compound  space group  case  theory  remark  result  expt.
PtFeBaP$_2$  F222  [110] axis strained uniaxially by -1.5%  DFT-HSE06  -  calculated band-gap energy 0.0 eV  -
LaCrO4  I41/a  no spin  DFT-r2SCAN  -  density of states N(E) averaged over approximately E$_F$ ± 0.4 eV 0.764 states/eV per atom; energy relative to the FM-initialized state 415.1 meV per Cr atom  -
Al$_3$Ni$_2$U  P6/mmm  -  DFT (LDA)  not the ground state; without LO-TO splitting  maximum zone-center phonon frequency (no LO-TO splitting) 548 cm⁻¹  -
cesium hexafluorobromate  R$\bar{3}$m  [0001] axis strained uniaxially by +3%  DFT-PBEsol  -  E(ε) − E(0) 0.644 meV per atom; uniaxial stress (tension positive) 0.371 GPa  -
In2STe2  R-3m  -  vdW-DF2  -  density of states N(E) averaged over approximately E$_F$ ± 0.2 eV 0.461 states/eV per atom  -
Cd3Zn3SeTe5  P2/m  at 3 GPa  DFT-r2SCAN  -  mean atomic volume 24 Å³ per atom  -
V5Mo3  P4/mmm  +2.4% uniaxial strain along [001]  DFT-r2SCAN  -  mean lateral strain ε$_{lat}$ -0.757 %  -
A15 IrNb$_3$  -  biaxially strained by +2.4% in the (111) plane  rMS-RPBEl  -  mean atomic volume 17 Å³ per atom  unstrained IrNb3 (Pm-3n): volume 16.92 Å³/atom (diffraction)
Cu$_2$ScYO$_4$  P$\bar{3}$m1  -  TASK  -  electron effective mass 1.00 m0  -
monoclinic TaBiBa$_2$O$_6$  -  [100] axis strained uniaxially by -1%  DFT-PBEsol  -  static dielectric constant ε$_0$ 67  -
TiCu$_2$Se$_2$Te  Imm2  biaxially strained by +3% in the (001) plane  r²SCANh  -  calculated band-gap energy 1.0 eV  -
VTi$_2$Te$_4$  P$\bar{1}$  biaxially strained by +0.8% in the (001) plane  DFT-PBEsol  -  density of states N(E) averaged over approximately E$_F$ ± 0.4 eV 0.756 states/eV per atom; largest atomic spin magnetic moment 1.867 μB; E(ε) − E(0) 0.909 meV per atom; half-trace of the in-plane stress tensor (compression negative) 0.757 GPa  -
zircon-type lutetium orthovanadate  I4$_1$/amd  +1% uniaxial deformation along [110], cell otherwise fixed  HLE16  doubtful  harmonic mean of the directional hole effective masses 5.476 m0  -
Ru$_2$CrY$_2$  Immm  -  DFT-r2SCAN  -  Debye temperature Θ$_D$ from the average sound velocity 277.7 K  -
LuCuP2Se6  P-31c  -  DFT-r2SCAN  -  calculated band-gap energy 1.1 eV  -
TaV2C2  Cmc21  -  MS-B86bl  -  density of states N(E) averaged over approximately E$_F$ ± 0.2 eV 0.424 states/eV per atom  -
BiZnNa  P4/nmm  -  DFT-PBEsol  -  mean atomic volume 25 Å³ per atom  -
CuUSb  P6$_3$/mmc  -  DFT-PBEsol  doubtful: this method may have relaxed the cell to another structure than the given one  lowest Γ-point phonon frequency excluding acoustic modes (imaginary reported as negative) 47.57 cm⁻¹  -
InCdAsS  R3m  -  DFT-r2SCAN  without LO-TO splitting  maximum zone-center phonon frequency (no LO-TO splitting) 275 cm⁻¹  -
NiAs-type titanium monosulfide  -  -  DFT-PBEsol  -  mean atomic volume 14 Å³ per atom  volume 15.18 Å³/atom (diffraction)
Hg$_3$MgSe$_4$  Pc  [001] axis strained uniaxially by +1%  DFT-r2SCAN  -  longest Hg–X distance (X = first-shell neighbor) 2.694 Å; mean lateral strain ε$_{lat}$ -0.365 %  -
ZnSiP2  Aem2  -  evGW0@r²SCAN  -  calculated band-gap energy 0.9 eV  ZnSiP2 (chalcopyrite, I-42d): band gap 2.13 eV (300 K, pseudodirect, undoped)
Pb$_3$ZnSe$_2$Te$_2$  Cmmm  -  MACE-MPA-0 (machine-learned potential)  -  G$_{VRH}$ 17.62 GPa; isotropic Young's modulus in the Voigt–Reuss–Hill (VRH) scheme 46.11 GPa; ν$_{VRH}$ 0.308; longitudinal sound speed in the polycrystalline material 2.909 km/s; polycrystalline transverse sound velocity 1.531 km/s; Debye temperature Θ$_D$ from the average sound velocity 163.4 K  -
C$_4$H$_{11}$NO$_2$Te  Pmn2$_1$  -  PET-OMAD-S+D3(BJ) (machine-learned potential)  doubtful: it relaxed to a cell whose proportions differ from the given one's by over 8%  lowest Γ-point phonon frequency excluding acoustic modes (imaginary reported as negative) 38.05 cm⁻¹  -